First-principles data

* KInSe₂ (I4̄2d): PBE0+D3(BJ) calculated smallest direct gap 2.881 eV; vs lab value: KInSe2 (C2/c): band gap = 2.71 eV (film, UV/visible spectroscopy)
* Rb₂PdF₆ (Fm3̄m), under biaxial strain of -3% in the (001) plane, other dimensions fixed: HSE06@PBE calculated smallest direct gap 4.426 eV
* Zn₆S₅Te (P3m1): PBEsol (remark: doubtful: the gap is so narrow that the bands may be crossed or inverted) calculated smallest direct gap 0.119 eV
* Y2O2Se (P-3m1): LAK hole mass (harmonic mean over directions) 0.735 m_e